DFT results

compound; symmetry; case; functional; remark; result; measured
Al₂Cu₂Pd₂ZrHf; P-4m2, #115; neutral hafnium monovacancy (V_Hf), 32-atom simulation cell, with respect to the elemental phases; DFT-PBEsol; -; formation enthalpy 1.72 eV; -
AcZnPO; R-3m; neutral H interstitial, 32-atom cell; DFT-HSE06; -; "theoretical maximum gap around the Fermi energy 1.211 eV; theoretical energy gap between occupied and unoccupied states 0.000 eV"; -
MoWCr₂N₄; P3m1, #156; -; DFT-PBEsol; -; "near-Fermi-level density of states (DOS, window half-width ≈ 0.4 eV) 0.598 states/eV per atom; GH 234.7 GPa; polycrystalline Young's modulus (Hill) 582.6 GPa; elastic constant C11 655.2 GPa; elastic constant C12 202.0 GPa; elastic constant C13 216.1 GPa"; -
gray As; R-3m, #166; two-dimensional structure, layer count 2; DFT (LDA); -; EA 4.35 eV; -
PuCs₂Cl₆; P-3m1, #164; selenium incorporated on the chlorine sublattice (Se_Cl), 1 in every 18 substituted; DFT-PBEsol; -; "a-axis lattice constant 7.390 Å; cell parameter along the c axis 6.028 Å; mean distance between the dopant and the closest atom 2.562 Å; ΔV_atom/V_atom 0.274 %"; -
Pd₃Sc₂Mg; P-3m1, #164; (10-10) surface, 11.9 Å thick layer; DFT-PBEsol; -; WF 3.64 eV; -
Zr2TiSe3Te3; Cm; sheet, 1 layer; r2SCAN+D3(BJ); -; near-Fermi-level density of states (DOS, window half-width ≈ 0.2 eV) 0.239 states/eV per atom; -
Pd₈Te₇Cl; P-3m1, #164; two widely spaced dopants; DFT-PBEsol; doubtful; pair interaction energy (negative = attractive) 0.156 eV; -
Sn₃S₄Se₂; R3, #146; two-dimensional structure, layer count 3; LAK; doubtful; EA 4.80 eV; -
Al₃Fe₈; R-3m, #166; (10-11) surface, 3.4 Å thick layer; EAM (force field); -; γ_surf 1.74 J/m²; -
Fe₄RuTi₅; P4/mmm, #123; -; DFT-r2SCAN; -; near-Fermi-level density of states (DOS, window half-width ≈ 0.4 eV) 0.310 states/eV per atom; -
Sc2InAlN4; P4/mmm; -; DFT-HSE06; -; "theoretical maximum gap around the Fermi energy 2.010 eV; theoretical energy gap between occupied and unoccupied states 2.010 eV"; -
PdRbCsSe₂; Imm2, #44; (010) surface, 7.6 Å thick layer; DFT-HSE06; -; "average distance from each atom to its closest neighbor 2.813 Å; slab thickness between the outermost nuclei 6.269 Å; shortest interatomic distance d_min 2.503 Å"; -
Sc3PtZn3Si2; P-62m; -; DFT-PBEsol; -; lowest zone-center optical phonon frequency (negative if imaginary) 110.1 cm-1; -
Y5SiSe5; C2/m; (100) surface, 12.1 Å film; DFT (LDA); -; WF 3.74 eV; -
Zn₂TiMg; Fm-3m, #225; -; DFT-PBEsol; -; "near-Fermi-level density of states (DOS, window half-width ≈ 0.2 eV) 0.548 states/eV per atom; average vF 3.332 10⁵ m/s; GH 52.83 GPa; polycrystalline Young's modulus (Hill) 132.8 GPa; elastic constant C11 128.0 GPa; elastic constant C12 72.51 GPa"; -
montroydite (HgO); Pnma; -; r2SCAN+rVV10+SOC; -; "theoretical maximum gap around the Fermi energy 1.543 eV; theoretical energy gap between occupied and unoccupied states 1.543 eV"; band gap = 1.9 eV (powder)
Mn₃NaO₆; C2/m, #12; (010) surface, 8.4 Å thick layer; DFT-r2SCAN; -; "average distance from each atom to its closest neighbor 1.923 Å; slab thickness between the outermost nuclei 6.991 Å; shortest interatomic distance d_min 1.823 Å"; -
ZrFe4Si2; P42/mnm; (100) surface, 3.4 Å film; DFT-HSE06; doubtful; WF 4.38 eV; -
MnCo3Ga4; P4/mmm; Fe substituting for Co (8-fold site), 1 in 12; r2SCAN+rVV10; doubtful: the cells may be in different spin or electronic states, so their differences needn't come from the stated change; substitutional energy 0.11 eV; -
CoLaO₃; Pnma, #62; (100) surface, 8.0 Å thick layer; DFT-r2SCAN; -; WF 5.05 eV; -
Pt₃SnS₈; P2/m, #10; two-dimensional structure, layer count 3; DFT (LDA); -; theoretical lowest direct bandgap 1.432 eV; -
Cd₃Mg₃Se₂Te₄; P3m1, #156; sodium incorporated on the magnesium sublattice (Na_Mg) (site 2 of 3), 1 in every 9 substituted; DFT-r2SCAN; -; substitutional energy 1.59 eV; -
B2 FeSi; -; antimony incorporated on the iron sublattice (Sb_Fe), 1 in every 16 substituted; DFT (LDA); doubtful: it includes the strain energy of another functional's geometry; substitutional energy 8.11 eV; -
RhZr; Cmcm, #63; -; PET-OMAD-S (machine-learned potential); -; formation energy -0.81 eV/atom; -
In₈Se₃S; Cm, #8; -; HSEsol; -; "near-Fermi-level density of states (DOS, window half-width ≈ 0.4 eV) 0.209 states/eV per atom; mixing energy relative to In₂Se and In₂S in the Cmcm structure 2.669 meV per atom"; -
Ta2NbWC2; P3m1; (11-20) surface, 7.7 Å film; DFT (LDA); -; WF 4.01 eV; -
ZrSc₂N₂; R-3m, #166; indium incorporated on the scandium sublattice (In_Sc), 1 in every 14 substituted; DFT-r2SCAN; -; substitutional energy 1.75 eV; -
wolframite-type TaScO₄; -; platinum incorporated on the scandium sublattice (Pt_Sc), 25% Pt substitution; DFT-r2SCAN; doubtful; theoretical maximum gap around the Fermi energy 1.141 eV; -
CuPt₃; R-3m, #166; (11-20) surface, 6.8 Å thick layer; DFT-HSE06; doubtful: it includes the strain energy of another functional's geometry; γ_surf 1.93 J/m²; -
MnFe7; Cmmm; (100) surface, 6.9 Å film; DFT-PBEsol; doubtful; "average distance from each atom to its closest neighbor 2.394 Å; slab thickness between the outermost nuclei 5.971 Å; shortest interatomic distance d_min 2.356 Å"; -
Al₄FeSc₂Ge₂; I4/mmm, #139; (100) surface, 8.0 Å thick layer; DFT-r2SCAN; doubtful; "average distance from each atom to its closest neighbor 2.554 Å; slab thickness between the outermost nuclei 6.258 Å; shortest interatomic distance d_min 2.404 Å"; -